First-principles data

β-GaS (P63/mmc) (+3% biaxial strain in the (0001) plane) was studied in PBEsol+D3(BJ), where its atomic volume equals 21.5 Å3/atom. When unstrained GaS (P63/mmc) is measured, the volume is 21.57 Å³/atom (diffraction). In5Ga2PAs6 (R3m) was studied in GGA-PBEsol, where its atomic volume equals 26.2 Å3/atom. Ag1 F4 K2 (I4/mmm) (ε_biax = -1.5% in the (110) plane) was studied in PET-MAD-S 1.6 (machine-learned potential), where its atomic volume equals 17.3 Å3/atom. When unstrained Ag1 F4 K2 (Cmce) is measured, the volume is 17.95 Å³/atom (200 K, diffraction). Ru2IrNi2Al5 (P4mm) (+2.25% biaxial strain in the (001) plane) was studied in MACE-MPA-0 (machine-learned potential), where its atomic volume equals 13.4 Å3/atom. Ge1 Pb5 Sn2 (Pmm2) (ε_biax = +3% in the (001) plane) was studied in GGA-PBEsol, where its atomic volume equals 37.4 Å3/atom. IrCoAl2 (Fm-3m) was studied in GGA-PBE, where its atomic volume equals 12.8 Å3/atom. Within GGA-PBEsol, SnSiO4 (Cmmm) (+0.5% biaxial strain in the (001) plane) is found to have an atomic volume of 10.0 Å3/atom. Within PBE+D3(BJ), wurtzite GaP (P6₃mc) is found to have an atomic volume of 20.6 Å3/atom. In experiments on GaP (F-43m), the volume is 20.24 Å³/atom (diffraction).